DFT results

hexagonal Na3Bi (space group P63/mmc), (0001) surface, 9.6 Å film by DFT (LDA) => E_vac − E_CBM 2.41 eV
epsilon-InSe, two-dimensional crystal, 3-layer slab by optB88-vdW => E_vac − E_CBM 5.18 eV [expt.: InSe (layered, R3m): electron affinity = 4.45 eV (few layers)]
Si4C3Ge (space group Cm, no. 8), (010) surface, 6.4 Å slab by revPBE => E_vac − E_CBM 4.09 eV
3C-SiC (space group F-43m), (110) surface, 15.4 Å film, hydrogen-capped by optB88-vdW => E_vac − E_CBM 3.45 eV
ZrS2 (space group P2_1/c, no. 14), (001) surface, 6.2 Å slab by DFT (PBEsol) => E_vac − E_CBM 5.21 eV
CdSiN2 (space group R3m), (11-20) surface, 9.5 Å film by DFT (PBE) => E_vac − E_CBM 4.67 eV
Gd2O3, film with its surfaces parallel to the (0001) planes, ~12 Å thick, outermost O replaced by S by DFT (PBEsol) => E_vac − E_CBM 5.58 eV
KI, film with its surfaces parallel to the (001) planes, ~10 Å thick, outermost K replaced by Cs by DFT (PBEsol) => E_vac − E_CBM 1.01 eV
CaPbTe2 (space group R-3m, no. 166), (11-20) surface, 9.0 Å slab by DFT (PBE) => E_vac − E_CBM 3.24 eV
orthorhombic tridymite (SiO2) (space group C222_1, no. 20), (110) surface, 13.2 Å slab by WC => E_vac − E_CBM 4.90 eV [expt.: SiO2 (amorphous): electron affinity = 0.9 eV (298 K)]
BaNCSCl (space group P2_1/m, no. 11), (010) surface, 4.6 Å slab by DFT (r2SCAN) => E_vac − E_CBM 2.10 eV
ordered Mg0.25Zn0.75O (space group Cm, no. 8), (010) surface, 6.5 Å slab by DFT (LDA) => E_vac − E_CBM 4.25 eV
ordered Ga0.25Al0.75Sb (space group R3m, no. 160), (11-20) surface, 11.0 Å slab by DFT (PBE) => E_vac − E_CBM 4.17 eV
ScAl5N6 (space group C2/m, no. 12), (010) surface, 13.2 Å slab by rev-vdW-DF2 => E_vac − E_CBM 3.84 eV
ordered Mg0.6Zn0.4O (space group C2/m, no. 12), (100) surface, 13.0 Å slab by DFT (PBE) => E_vac − E_CBM 4.00 eV
GaSb, (110) film, about 13 Å thick by DFT (PBEsol) => E_vac − E_CBM 4.16 eV
SnZnSe2 (space group R3m, no. 160), two-dimensional crystal, 1 monolayer by PBE0@PBE (remark: doubtful) => E_vac − E_CBM 3.49 eV
tolbachite (CuCl2) (space group C2/m, no. 12), two-dimensional crystal, 3-layer slab by r2SCAN+D3(BJ) => E_vac − E_CBM 6.42 eV
SnPbS2 (space group P4/mmm, no. 123), (110) surface, 11.7 Å slab by DFT (PBEsol) => E_vac − E_CBM 3.29 eV
Al2NP (space group P3m1, no. 156), (11-20) surface, 6.9 Å slab by DFT (PBEsol) => E_vac − E_CBM 3.83 eV
ZnInAlS4 (space group R3m, no. 160), (11-20) surface, 4.0 Å slab by DFT (PBE) => E_vac − E_CBM 4.23 eV
ordered Hf0.5Zr0.5O2 (space group Pmmn, no. 59), (010) surface, 3.6 Å slab by DFT (PBEsol) => E_vac − E_CBM 2.52 eV
Ga2Al2SiO8 (space group C2/m, no. 12), (001) surface, 7.5 Å slab by DFT (PBEsol) => E_vac − E_CBM 5.28 eV
ordered PbSe0.5S0.5 (space group P4/mmm, no. 123), (110) surface, 12.2 Å slab by PBE0@PBE => E_vac − E_CBM 2.85 eV